Simulation summary

Compound; Symmetry; System; Functional; Result; measured
cesium telluride; P6_3/mmc, #194; -; PET-OMat-S (machine-learned potential); volume per atom 50.7 Å³ per atom; -
BeTe; F-43m; -; GGA-PBEsol; "arithmetic mean of the Voigt and Reuss shear moduli 40.68 GPa; Hill-averaged Young's modulus 99.64 GPa; elastic constant C11 99.90 GPa; elastic constant C12 40.49 GPa; elastic constant C44 50.22 GPa"; BeTe (F-43m): C11 = 89 GPa (film, Raman frequencies of folded acoustic phonons)
InFeCrO4; R3m, #160; -; PET-OMat-S (machine-learned potential); lowest optical phonon frequency at Γ (imaginary shown as negative) 84.80 cm⁻¹; -
CdI2-type TiBr2; P-3m1; on the lattice of TiTe2; DFT-LDA; "density of electronic states g(E) within roughly 0.2 eV on either side of the Fermi level 1.056 states/eV per atom; Fermi-surface average of v_F 2.466 10⁵ m/s"; -